| compound | symmetry | theory | remark | result | lab value |
|---|---|---|---|---|---|
| rutile-type iron(II) fluoride | - | revPBE | - | site-resolved spin magnetic moment of Fe 3.35 μB | ordered moment 4.05 μB (rutile, powder, for Fe, neutron diffraction) |
| tetragonal CuFeSe2 (copper iron selenide) | P-42m, tetragonal | r2SCAN+D4 | - | site-resolved spin magnetic moment of Fe 3.26 μB | - |
| fayalite (iron orthosilicate) | - | PBE+U | - | site-resolved spin magnetic moment of Fe 3.46 μB | ordered moment 3.9 μB (olivine, for Fe, Fe II site, neutron diffraction) |
| marcasite-type iron diselenide | Pnnm, orthorhombic | optB86b-vdW | - | site-resolved spin magnetic moment of Fe 0.00 μB | - |
| Fe7C3 | Pnma | B3LYP | it relaxed far from the starting structure | site-resolved spin magnetic moment of Fe 2.86 μB | - |
| hexagonal Fe2(SeO3)3 (ferric selenite) | P6_3/m, hexagonal | optB86b-vdW | - | site-resolved spin magnetic moment of Fe 3.63 μB | - |
| monoclinic K2FeGe3Se8 | P2_1, monoclinic | r2SCAN+rVV10 | - | site-resolved spin magnetic moment of Fe 3.31 μB | - |
| calcite-type iron borate | - | HSE06+D3 | D3 may have made this false | site-resolved spin magnetic moment of Fe 4.09 μB | ordered moment 4.7 μB (for Fe, at 77 K) |
| cubic Fe3Al2Si3O12 | Ia-3d, cubic | PBE+D3 | D3 may have made this false | site-resolved spin magnetic moment of Fe 3.46 μB | - |
| cubic Fe2VSn | Fm-3m, cubic | rVV10 | - | site-resolved spin magnetic moment of Fe 1.37 μB; site-resolved spin magnetic moment of V 0.00 μB | - |
| PbO-type iron telluride | - | optB88-vdW | - | site-resolved spin magnetic moment of Fe 2.32 μB | ordered moment 2.3 μB (for Fe, approximate) |
| inverse spinel iron orthotitanate | Imma, orthorhombic | PBE+U | - | site-resolved spin magnetic moment of Fe 3.40 μB | Fe2TiO4 (phase not stated): ordered moment 4.2 μB (for Fe, 4.2 K) |
| monoclinic FePS3 (iron phosphorus trisulfide) | C2/m, monoclinic | rev-vdW-DF2 | - | site-resolved spin magnetic moment of Fe 0.00 μB | ordered moment 4.52 μB (monoclinic layered, single crystal, for Fe, 2 K, single-crystal neutron diffraction) |
| L10 iron platinum | - | r2SCAN+rVV10 | - | site-resolved spin magnetic moment of Fe 3.27 μB; site-resolved spin magnetic moment of Pt 0.40 μB | ordered moment 2.8 μB (for Fe, by neutron diffraction, on a bulk sample) |
| spinel iron chromite | - | HSEsol | - | site-resolved spin magnetic moment of Fe 3.30 μB; site-resolved spin magnetic moment of Cr 2.44 μB | - |
| CaFe4Sb12 skutterudite | - | LDA | - | site-resolved spin magnetic moment of Fe 0.45 μB | - |
| M-type hexaferrite BaFe12O19 | - | r2SCAN0 | - | site-resolved spin magnetic moment of Fe 4.07 μB; site-resolved spin magnetic moment of O 0.38 μB | ordered moment 4.27 μB (single crystal, for Fe, 4 K, single-crystal neutron diffraction) |
| double perovskite Cs2NaFeCl6 | Fm-3m | r2SCAN+rVV10 | - | site-resolved spin magnetic moment of Fe 4.00 μB | ordered moment 3.4 μB (for Fe, 1.5 K, neutron powder diffraction) |
| inverse Heusler Fe2CoGa | - | r2SCAN0 | - | site-resolved spin magnetic moment of Fe 3.37 μB; site-resolved spin magnetic moment of Co 1.98 μB | - |
| L12 FeNi3 | Pm-3m, cubic | BEEF-vdW | - | site-resolved spin magnetic moment of Fe 3.00 μB; site-resolved spin magnetic moment of Ni 0.71 μB | ordered moment 2.97 μB (for Fe, neutron diffraction), ordered moment 0.62 μB (Cu3Au type, for Ni, ordered, neutron diffraction) |
| cubic FeAl2O4 (iron aluminate) | Fd-3m, cubic | revPBE | - | site-resolved spin magnetic moment of Fe 3.19 μB | - |
| tetragonal iron selenide | - | RPBE | - | site-resolved spin magnetic moment of Fe 2.38 μB | - |
| chalcopyrite copper iron sulfide | - | LDA | - | site-resolved spin magnetic moment of Fe 1.98 μB | ordered moment 3.8 μB (chalcopyrite, for Fe) |
| L12-ordered Fe3Pt | - | OFR2 | - | site-resolved spin magnetic moment of Fe 2.81 μB; site-resolved spin magnetic moment of Pt 0.40 μB | ordered moment 2.7 μB (Cu3Au type, for Fe, 4.2 K, atomically ordered), ordered moment 0.5 μB (ordered fcc, for Pt) |